Computed values

* CaCdOS (P6<sub>3</sub>mc, no. 186), uniaxial ε_[0001] = +1.5%, ε<sub>⊥</sub> = 0: LDA calculated energy gap 1.6 eV
* SrO<sub>2</sub> (Pnma, no. 62), +1.5% isotropic strain within the (010) plane: HSE06 calculated energy gap 4.4 eV
* Sr<sub>2</sub>Cu<sub>3</sub>O<sub>5</sub> (Cmmm, no. 65), (010) plane strained biaxially by +2%, remaining dimensions unchanged: HSE06 calculated energy gap 0.0 eV
* ordered In<sub>0.2</sub>Al<sub>0.8</sub>Sb (Imm2, no. 44): evGW0@r2SCAN calculated energy gap 1.6 eV
* HfAl2F8 (C2/m), +2% biaxial strain in the (010) plane, other dimensions held: HSE06 calculated energy gap 4.0 eV
* In<sub>2</sub>AlPAs<sub>2</sub> (Pm, no. 6), +2% strain applied along the [001] axis: PBEsol calculated energy gap 0.3 eV
* rhombohedral CrCl3 (R-3): HSE06 calculated energy gap 3.9 eV [experimental value: optical gap 1.76 eV (single crystal, low-temperature absorbance)]
* NpSi<sub>3</sub> (P4/mmm, no. 123), +0.8% isotropic strain within the (001) plane: r2SCAN calculated energy gap 0.0 eV
* scheelite-type SrMoO<sub>4</sub> (I4<sub>1</sub>/a, no. 88): HSE06 calculated energy gap 5.2 eV
* NaNCO (Cmcm, no. 63): evGW0@r2SCAN calculated energy gap 8.6 eV
* Al<sub>6</sub>N<sub>5</sub>As (R3, no. 146): rSCAN calculated energy gap 2.8 eV
* AgNCO (P2<sub>1</sub>/m, no. 11), at 3 GPa: TPSSh calculated energy gap 4.0 eV
* CsRbCa<sub>2</sub>Bi<sub>2</sub> (P4mm, no. 99): HSE06 calculated energy gap 1.4 eV
* Al<sub>3</sub>PAs<sub>2</sub> (I-4m2, no. 119), in the Ga<sub>3</sub>PAs<sub>2</sub> lattice: LDA calculated energy gap 1.3 eV
* NaCrS<sub>2</sub> (P-3m1, no. 164), in the NaCrSe<sub>2</sub> lattice: PBEsol calculated energy gap 0.9 eV
* Ti<sub>2</sub>Ru<sub>2</sub>CoCuAl<sub>2</sub> (P-4m2, no. 115), P-4m2-type order, 100% pairs of dissimilar atoms: PBEsol calculated energy gap 0.0 eV